When LaLuSe3 (space group P21/m) is calculated with MACE-MPA-0+D3(BJ) (machine-learned potential) (remark: doubtful: it relaxed to a cell whose proportions differ from the given one's by over 8%; without LO-TO splitting), the highest-frequency Γ mode without LO–TO splitting is 209 cm^-1. When HfTaNbN3 (space group Imm2) is calculated with PET-OMat-S (machine-learned potential) (remark: without LO-TO splitting), the highest-frequency Γ mode without LO–TO splitting is 593 cm^-1. We ran DFT (PBEsol) on Fe3Au (space group Pm-3m) (remark: without LO-TO splitting) and found that its highest-frequency Γ mode without LO–TO splitting is 270 cm^-1. When LiLaVAs2 (space group Pmmm) is calculated with DFT (PBEsol) (remark: without LO-TO splitting), the highest-frequency Γ mode without LO–TO splitting is 478 cm^-1. We ran r2SCAN meta-GGA on Ti2AlCuO6 (space group R3) (remark: without LO-TO splitting) and found that its highest-frequency Γ mode without LO–TO splitting is 727 cm^-1. We ran r²SCAN+rVV10 on a sheet of WMoS4 (remark: without LO-TO splitting) and found that its highest-frequency Γ mode without LO–TO splitting is 462 cm^-1. When Zn5SeTe4 (space group C2/m) is calculated with PET-OMAD-S (machine-learned potential) (remark: without LO-TO splitting), the highest-frequency Γ mode without LO–TO splitting is 151 cm^-1. When Al2Ga3N2Sb3 (space group Imm2) is calculated with PET-MAD-S 1.6 (machine-learned potential) (remark: without LO-TO splitting), the highest-frequency Γ mode without LO–TO splitting is 696 cm^-1. We ran SevenNet-0 (machine-learned potential) on a free-standing 2D crystal of tin diselenide (SnSe2) (remark: without LO-TO splitting) and found that its highest-frequency Γ mode without LO–TO splitting is 189 cm^-1. When CoInO3 (space group P6_3/mmc) is calculated with MACE-MPA-0 (machine-learned potential) (remark: without LO-TO splitting), the highest-frequency Γ mode without LO–TO splitting is 482 cm^-1. We ran MACE-MPA-0+D3(BJ) (machine-learned potential) on Al2YLaO6 (space group P-3m1) (remark: without LO-TO splitting) and found that its highest-frequency Γ mode without LO–TO splitting is 851 cm^-1. We ran GFN1-xTB (tight binding) on Sn3Ge6Si (space group R3m) (remark: without LO-TO splitting) and found that its highest-frequency Γ mode without LO–TO splitting is 363 cm^-1. We ran GFN1-xTB (tight binding) on SnSi4C5 (space group P3m1) (remark: without LO-TO splitting) and found that its highest-frequency Γ mode without LO–TO splitting is 877 cm^-1. We ran PET-OMat-S (machine-learned potential) on PbTaCSn (space group P3m1) (remark: without LO-TO splitting) and found that its highest-frequency Γ mode without LO–TO splitting is 636 cm^-1. When α-nickel(II) sulfide ((0001) plane strained biaxially by +2.4%) is calculated with DFT (PBE) (remark: without LO-TO splitting), the highest-frequency Γ mode without LO–TO splitting is 264 cm^-1. As measured, unstrained NiS (R3m) has a highest zone-centre phonon of 370 cm⁻¹ (Raman). When AlGa2As3 (space group Imm2) is calculated with PET-OMAD-S+D3(BJ) (machine-learned potential) (remark: without LO-TO splitting), the highest-frequency Γ mode without LO–TO splitting is 362 cm^-1. When WFe7 (space group Im-3m) is calculated with EAM (force field) (remark: without LO-TO splitting), the highest-frequency Γ mode without LO–TO splitting is 324 cm^-1. When CuAgAu2 (space group Fm-3m) is calculated with EAM (force field) (remark: without LO-TO splitting), the highest-frequency Γ mode without LO–TO splitting is 153 cm^-1. We ran PET-MAD-S 1.6 (machine-learned potential) on Sn3CdS4 (space group R-3m) (remark: without LO-TO splitting) and found that its highest-frequency Γ mode without LO–TO splitting is 240 cm^-1. We ran DFT (PBEsol) on SnPb4Te5 (space group I4/mmm) (remark: without LO-TO splitting) and found that its highest-frequency Γ mode without LO–TO splitting is 113 cm^-1. We ran PET-OMat-S (machine-learned potential) on FePbCaSrO6 (space group F-43m) (remark: without LO-TO splitting) and found that its highest-frequency Γ mode without LO–TO splitting is 617 cm^-1. We ran DFT-LDA on cubic STO ((001) biaxial strain, ε_∥ = +2%, ε_⊥ = 0) (remark: without LO-TO splitting) and found that its highest-frequency Γ mode without LO–TO splitting is 535 cm^-1. In the lab, unstrained SrTiO3 (cubic perovskite, Pm-3m) shows a highest zone-centre phonon of 546 cm⁻¹ (earlier experimental reports). When rock-salt InAs (space group Fm-3m) is calculated with GFN1-xTB (tight binding) (remark: without LO-TO splitting), the highest-frequency Γ mode without LO–TO splitting is 208 cm^-1. In the lab, InAs (F-43m) shows a highest zone-centre phonon of 217 cm⁻¹ (at room temperature, by Raman scattering). When Ga4Te2SeS (space group P3m1) is calculated with SevenNet-0+D3(BJ) (machine-learned potential) (remark: without LO-TO splitting), the highest-frequency Γ mode without LO–TO splitting is 276 cm^-1.